MgAgF$_4$ (001) (P2$_1$/c), 5.4-Å-thick slab; r2SCAN meta-GGA; WF 7.11 eV
ScInAl2N4 (P3m1), neutral Al vacancy (site 1 of 4), 48-atom cell; DFT (PBEsol); total spin moment per cell 3 Bohr magnetons; maximum atom-resolved spin moment 0.386 Bohr magnetons
MoReSe$_4$ (Pmmn), nanosheet, 1-layer slab; rVV10; WF 4.55 eV
LuAlH5F (I4mm); mTASK (remark: doubtful); directionally averaged hole effective mass (harmonic mean) 0.852 mₑ
Hf$_2$Zr$_2$NbS$_{10}$ (P3m1), iodine at the sulfur position (I$_{S}$) (site 4 of 10), on 1 of 30 sublattice sites; HSE06+D3(BJ) (remark: doubtful: it includes the strain energy of another functional's geometry); substitutional energy 0.75 eV
MgNiO$_3$ (001) (Pnma), 7.3-Å-thick slab; DFT-LDA; WF 6.35 eV
Cs$_2$Tl$_3$Cl$_5$ (100) (C2/m), 20.0-Å-thick slab; OFR2; theoretical VBM–CBM gap 3.02 eV
Ta$_2$CrC$_3$ (P$\bar{3}$m1), hafnium at the chromium position (Hf$_{Cr}$), on 1 of 8 sublattice sites; r²SCAN+rVV10 (remark: doubtful: it includes the strain energy of another functional's geometry); substitutional energy -2.11 eV
Hg$_2$Zn$_6$S$_5$Se$_3$ (R3m), neutral sulfur-site vacancy (V$_{S}$) (site 2 of 5), calculated in a cell of 48 atoms; optPBE-vdW; theoretical energy gap between occupied and unoccupied states 0.056 eV
Mg$_2$VO$_3$ (Immm), neutral oxygen-site vacancy (v$_{O}$) (site 2 of 2), calculated in a cell of 48 atoms; r2SCAN meta-GGA; mean radial displacement of the defect's first coordination shell (positive outward) -0.021 Å; maximum change in position of a host atom 0.108 Å
BaSr$_2$Au$_6$ (10$\bar{1}$0) (P6/mmm), 7.1-Å-thick slab; DFT (PBEsol); γ$_{surf}$ 0.85 J/m^2
CaHf$_3$Pd$_{12}$ (P4/mmm), neutral hafnium-site vacancy (V$_{Hf}$) (site 1 of 2), 32-atom cell, chemical potentials of the pure elements; r2SCAN meta-GGA; defect formation enthalpy ΔH$_f$ 4.88 eV
NaBa3BiO6 (R-3c), Cd substituting for Na, 1 in 4; r2SCAN meta-GGA; unit cell dimension a 10.47 Å; cell length c 12.14 Å; mean dopant–neighbour distance over the 6 closest atoms 2.408 Å; ΔV$_{atom}$/V$_{atom}$ 0.857 %
Mg$_2$Ga$_2$S$_5$ (P$\bar{3}$m1), neutral gallium-site vacancy (V$_{Ga}$), calculated in a cell of 36 atoms; r²SCAN+rVV10; total spin moment per cell 3 Bohr magnetons; maximum atom-resolved spin moment 1.316 Bohr magnetons
In4GaN5 (Imm2), (100) surface, 5.2 Å film; r²SCAN+SOC; EA 4.51 eV
hexagonal VB$_2$, tellurium at the boron position (Te$_{B}$), 6.25% Te-doped; WC; density of electronic states g(E) within roughly 0.4 eV on either side of the Fermi level 0.580 states/eV per atom
ZrZn$_3$ (Pm$\bar{3}$m), tantalum at the zirconium position (Ta$_{Zr}$), on 1 of 8 sublattice sites; DFT (PBEsol); density of electronic states g(E) within roughly 0.4 eV on either side of the Fermi level 0.609 states/eV per atom
Ti$_3$Cu$_2$O (P4$_1$32); r²SCAN+rVV10; atomic volume 12.4 Å³/atom
Rb$_2$AcLaS$_4$ (P2/m), phosphorus at the sulfur position (P$_{S}$) (next to 2 Ac, 1 La and 3 Rb), on 1 of 16 sublattice sites; DFT (PBEsol); total spin moment per cell 1 Bohr magnetons; maximum atom-resolved spin moment 0.570 Bohr magnetons
CuGe (P6$_3$/mmc), neutral copper-site vacancy (V$_{Cu}$), 32-atom supercell, Ge-rich conditions; DFT (PBEsol); defect formation enthalpy ΔH$_f$ 0.70 eV
AlB2-type TaB$_2$ (10$\bar{1}$1), 4.1-Å-thick slab; r2SCAN meta-GGA; ⟨d$_{NN}$⟩ 1.910 Å; film thickness (nucleus to nucleus) 2.689 Å; closest atom–atom distance 1.699 Å
LaPdMnGe$_2$ (100) (I$\bar{4}$m2), 4.2-Å-thick slab; r2SCAN meta-GGA; magnetization M 0.81 Bohr magnetons per atom
SrNi2Zn3 (P6/mmm), Fe substituting for Ni, 1 in 12; DFT (PBEsol); density of electronic states g(E) within roughly 0.4 eV on either side of the Fermi level 0.538 states/eV per atom; spin polarisation of the electronic states near the Fermi level -7.21 %; total spin moment per cell 1.813 Bohr magnetons; maximum atom-resolved spin moment 2.207 Bohr magnetons
Mg$_7$BiTe$_8$ (Cm), dopants close together; DFT-LDA (remark: doubtful: it includes the strain energy of another functional's geometry); defect pairing energy (negative when pairing is favourable) -1.413 eV
MgMnHfSe4 (Imma), neutral Mn vacancy, 28-atom cell; r2SCAN meta-GGA (remark: doubtful: the average over energy may be far from the value at the Fermi level itself, and can even change the other way); density of electronic states g(E) within roughly 0.4 eV on either side of the Fermi level 0.141 states/eV per atom
GeS (P3m1), nanosheet, layer count 3; DFT-LDA (remark: doubtful); IP 6.07 eV; vs expt.: GeS (orthorhombic (GeS-type, Pnma)): ionisation energy = 5.7 eV (photoemission)
Au$_4$InSi (P$\bar{1}$); MACE-MPA-0 (machine-learned potential); compression modulus 63 GPa
In$_3$GaSe$_2$S$_2$ (Pm), nanosheet, 1-layer slab; DFT-LDA; theoretical minimum direct band gap 1.611 eV
Fe$_2$Pd$_8$Au (100) (C2/m), 13.2-Å-thick slab; PBEsol+DMFT; maximum PM-phase persistent d-shell moment 3.211 Bohr magnetons; largest instantaneous d-shell moment m$_{inst}$ 3.287 Bohr magnetons
Mn$_4$Al$_{13}$Si$_4$ (I$\bar{4}$m2), iron at the manganese position (Fe$_{Mn}$), on 1 of 8 sublattice sites; DFT (PBEsol); density of electronic states g(E) within roughly 0.4 eV on either side of the Fermi level 0.462 states/eV per atom; spin polarisation of the electronic states near the Fermi level 4.60 %; total spin moment per cell 3.088 Bohr magnetons; maximum atom-resolved spin moment 0.506 Bohr magnetons
Zr$_3$CuAl$_3$Ge$_2$ (P$\bar{6}$2m), neutral aluminum-on-germanium antisite defect (Al$_{Ge}$), 27-atom cell, chemical potentials of the pure elements; rev-vdW-DF2 (remark: doubtful: it includes the strain energy of another functional's geometry); defect formation enthalpy ΔH$_f$ 0.47 eV
Co$_2$Si$_3$ (0001) (P$\bar{3}$m1), 18.5-Å-thick slab; HLE17; magnetization M 0.08 Bohr magnetons per atom